Simulation summary

AlB₂N₃ (I4̄m2, tetragonal), +0.5% (100) biaxial strain by LDA => E_strain 0.779 meV atom⁻¹, average of the two in-plane principal stresses (tension taken as positive) 3.994 GPa
A-type Y₂O₃ (P3̄m1, trigonal) by GGA-PBEsol => stiffness matrix element C33 182.4 GPa, stiffness matrix element C44 87.56 GPa, ν_H 0.347, longitudinal wave speed c_L in a polycrystal 6.233 km s⁻¹, polycrystalline transverse sound velocity 3.014 km s⁻¹, Debye temperature from elastic wave velocities 426.2 K; vs measured: Y2O3 (Ia-3): longitudinal speed of sound 6.876 km/s (polycrystal, 99.99% dense, ultrasonic pulse-echo); Y2O3 (cubic, Ia-3): Poisson's ratio 0.3 (293 to 1273 K), transverse speed of sound 3.609 km/s (polycrystal, 298 K, resonance), Debye temperature 487.1 K (polycrystal, 298 K, from elastic constants, resonance)
tetragonal BaO₂ by PBE+D3 => stiffness matrix element C33 122.0 GPa, stiffness matrix element C44 23.73 GPa, ν_H 0.276, longitudinal wave speed c_L in a polycrystal 4.613 km s⁻¹, polycrystalline transverse sound velocity 2.567 km s⁻¹, Debye temperature from elastic wave velocities 328.9 K
AgCuAl (P3m1, trigonal) by EAM (force field) => K_0 120 GPa